{"formula": "BaSrHgSi", "sg": "F-43m", "xc": "r²SCAN", "calculated smallest direct gap [eV]": 0.475}
{"formula": "In2TeSe", "sg": "Fmmm, No. 69", "case": "under biaxial strain of -1.5% in the (010) plane", "xc": "HSE06", "calculated smallest direct gap [eV]": 0.231, "energy relative to the unstrained cell [meV/atom]": 2.535, "mean in-plane stress, positive in tension [GPa]": -0.879}
{"formula": "Ca2HfO4", "sg": "I4/mmm", "xc": "LDA", "calculated smallest direct gap [eV]": 3.744}
{"formula": "Si2H2Cl4", "sg": "P21/c, No. 14", "case": "at p = 2 GPa", "xc": "HSE06", "calculated smallest direct gap [eV]": 5.705}
{"formula": "MgWN2", "sg": "P63/mmc", "xc": "r²SCANh", "calculated smallest direct gap [eV]": 2.398}
{"formula": "La2CCl2", "sg": "P-3m1, No. 164", "case": "keeping the Gd2CCl2 lattice", "xc": "HSE06+D3(BJ)", "calculated smallest direct gap [eV]": 0.849, "hole mass (harmonic mean over directions) [m_e]": 0.928}
{"formula": "Ga4Si3GeO14", "sg": "R-3m, No. 166", "xc": "HSE06", "calculated smallest direct gap [eV]": 4.167, "median energy of the optical transitions [eV]": 12.78}
{"formula": "TiBr2Cl", "sg": "Amm2", "case": "on the lattice of ZrBr2Cl", "xc": "HSE06+D3", "calculated smallest direct gap [eV]": 1.837}
{"formula": "Mo2SSeTe2", "sg": "R3m, No. 160", "xc": "HSE06+D3(BJ)", "calculated smallest direct gap [eV]": 1.324}
{"formula": "Al2In2PAsSb2", "sg": "Amm2, No. 38", "xc": "HSE06", "calculated smallest direct gap [eV]": 0.799}
{"formula": "C6N6Se3", "sg": "P21/m, No. 11", "xc": "DD-r²SCANH", "calculated smallest direct gap [eV]": 1.340}
{"formula": "Y2SeO6", "sg": "I-42m, No. 121", "xc": "revTPSS", "calculated smallest direct gap [eV]": 3.946}
{"formula": "MgCd2Sn2O5", "sg": "Cm, No. 8", "xc": "HISS", "calculated smallest direct gap [eV]": 2.678, "hole mass (harmonic mean over directions) [m_e]": 1.105}
{"formula": "C4H10Se", "sg": "P1, No. 1", "xc": "HSE06+D3(BJ)", "calculated smallest direct gap [eV]": 4.681}
{"formula": "Pb2CdZnSe4", "sg": "Pm, No. 6", "case": "at p = 1 GPa", "xc": "LAK", "calculated smallest direct gap [eV]": 2.120}
{"formula": "silicon dioxide", "sg": "P1, No. 1", "case": "[100] axis strained uniaxially by -1%", "xc": "HSE06", "calculated smallest direct gap [eV]": 7.579, "energy relative to the unstrained cell [meV/atom]": 0.781, "uniaxial stress, positive in tension [GPa]": -1.150, "observed": "unstrained SiO2 (P42/mnm): optical gap = 8.75 eV (single crystal, 290 K, optical absorption threshold)"}
{"formula": "GaAlPAs", "sg": "Pmm2, No. 25", "case": "at p = 6 GPa", "xc": "evGW0@r²SCAN", "calculated smallest direct gap [eV]": 2.123}
{"formula": "MgZn2HgS4", "sg": "I-4, No. 82", "xc": "HSE06", "calculated smallest direct gap [eV]": 2.608}
{"formula": "tetragonal strontium molybdate", "xc": "HSE06", "calculated smallest direct gap [eV]": 5.395, "hole mass (harmonic mean over directions) [m_e]": 2.575}
{"formula": "Cd5Be2Se2Te5", "sg": "R3m", "xc": "PBEsol", "calculated smallest direct gap [eV]": 0.571}
{"formula": "MgZnSc4Se8", "sg": "F-43m, No. 216", "case": "under biaxial strain of +1% in the (001) plane", "xc": "PBEsol", "calculated smallest direct gap [eV]": 0.409}
{"formula": "HfZrS2Se2", "sg": "P2/m", "xc": "vdW-DF2", "calculated smallest direct gap [eV]": 0.848}
{"formula": "AgGaSe2O8", "sg": "C2/m, No. 12", "case": "[001] axis strained uniaxially by +3.6%", "xc": "HSE12s", "calculated smallest direct gap [eV]": 3.901}
{"formula": "Ge2Bi2Se5", "case": "atomically thin sheet", "xc": "HSE06", "calculated smallest direct gap [eV]": 1.149}